Simulation summary

Ga2AsSb in P4/nmm was studied in PBEsol (remark: without LO-TO splitting), where its highest phonon wavenumber at q = 0 (without LO–TO splitting) equals 187 cm-1. Within r2SCAN, CdBe3SeTe3 in R3m (under 2 GPa) (remark: without LO-TO splitting) is found to have a highest phonon wavenumber at q = 0 (without LO–TO splitting) of 544 cm-1. CdPbSn2S3Se in Pm (at the lattice parameters of PbGeSn2S3Se) was studied in PBEsol (remark: without LO-TO splitting), where its highest phonon wavenumber at q = 0 (without LO–TO splitting) equals 225 cm-1. TlMgGaI2Br4 in C2 (at the lattice parameters of TlMgInI2Br4) was studied in PBEsol (remark: without LO-TO splitting), where its highest phonon wavenumber at q = 0 (without LO–TO splitting) equals 229 cm-1. PbSn4Se5 in C2/m was studied in PET-MAD-S 1.6 (machine-learned potential) (remark: without LO-TO splitting), where its highest phonon wavenumber at q = 0 (without LO–TO splitting) equals 139 cm-1. gallium monochloride (GaCl) in C2/m was studied in r2SCAN+D3(BJ) (remark: without LO-TO splitting), where its highest phonon wavenumber at q = 0 (without LO–TO splitting) equals 329 cm-1. LaZnGa2Al4 in P4/mmm was studied in PBEsol (remark: without LO-TO splitting), where its highest phonon wavenumber at q = 0 (without LO–TO splitting) equals 339 cm-1. TaNbCo4Al6 in I4/mmm (+0.5% biaxial strain in the (100) plane) was studied in r2SCAN (remark: without LO-TO splitting), where its highest phonon wavenumber at q = 0 (without LO–TO splitting) equals 403 cm-1. CaLaAuCu in Amm2 was studied in SevenNet-0 (machine-learned potential) (remark: without LO-TO splitting), where its highest phonon wavenumber at q = 0 (without LO–TO splitting) equals 151 cm-1. Within PBEsol, Al2B3As3Sb2 in Imm2 (under 16 GPa) (remark: without LO-TO splitting) is found to have a highest phonon wavenumber at q = 0 (without LO–TO splitting) of 688 cm-1. Within r2SCAN, GaAl2N3 in Cmc21 (remark: without LO-TO splitting) is found to have a highest phonon wavenumber at q = 0 (without LO–TO splitting) of 740 cm-1. Within PET-MAD-S 1.6 (machine-learned potential), ZrHfGe2Sb2 in P4mm (remark: without LO-TO splitting) is found to have a highest phonon wavenumber at q = 0 (without LO–TO splitting) of 209 cm-1. In experiments on MoSe2 (2H, P63/mmc), the highest zone-centre phonon is 353 cm⁻¹ (few layers, film, 2 layers, 300 K, confocal Raman). Within rVV10, 3R-molybdenum diselenide (+1.5% [1-100] uniaxial strain) (remark: without LO-TO splitting) is found to have a highest phonon wavenumber at q = 0 (without LO–TO splitting) of 325 cm-1. BTe in P-3m1 was studied in LDA (remark: without LO-TO splitting), where its highest phonon wavenumber at q = 0 (without LO–TO splitting) equals 1009 cm-1. Ga2Se2S in Cm (biaxial ε∥ = -1.5%, (100) plane) was studied in PET-OMAD-S+D3(BJ) (machine-learned potential) (remark: without LO-TO splitting), where its highest phonon wavenumber at q = 0 (without LO–TO splitting) equals 350 cm-1. Within PBEsol, RbNaMgO2 in C2/c (remark: without LO-TO splitting) is found to have a highest phonon wavenumber at q = 0 (without LO–TO splitting) of 556 cm-1.